{"formula": "carbon tetrafluoride (CF4)", "sg": "C2/c, #15", "xc": "r²SCAN+D3(BJ)", "remark": "doubtful", "lattice constant a [Å]": 8.354, "lattice constant b [Å]": 4.213, "lattice constant c [Å]": 8.261, "expt.": "a = 8.435, b = 4.32, c = 8.48 Å (diffraction, on the paper's own axes)"}
{"formula": "Ga2AlN2P", "sg": "P63mc", "xc": "r²SCAN+rVV10", "lattice constant a [Å]": 3.382, "lattice constant c [Å]": 16.82, "density [g/cm³]": 4.493, "mean distance to the nearest neighbour [Å]": 1.987, "shortest distance from Ga to its first shell of neighbours [Å]": 1.944, "longest distance from Ga to its first shell of neighbours [Å]": 2.040}
{"formula": "Sr2Cu2ZrSe5", "sg": "C2/m, #12", "case": "ε_[010] = +3%, uniaxial", "xc": "DFT (r2SCAN)", "lattice constant a [Å]": 13.45, "lattice constant b [Å]": 4.167, "lattice constant c [Å]": 9.470, "density [g/cm³]": 5.491, "mean distance to the nearest neighbour [Å]": 2.580, "shortest distance from Cu to its first shell of neighbours [Å]": 2.405}
{"formula": "Lu2SnO", "sg": "P4/nmm, #129", "case": "ε_[110] = +4.5%, uniaxial", "xc": "DFT (r2SCAN)", "lattice constant a [Å]": 4.484, "lattice constant c [Å]": 8.490, "density [g/cm³]": 9.441, "mean distance to the nearest neighbour [Å]": 2.469, "shortest distance from O to its first shell of neighbours [Å]": 2.227, "longest distance from O to its first shell of neighbours [Å]": 2.319}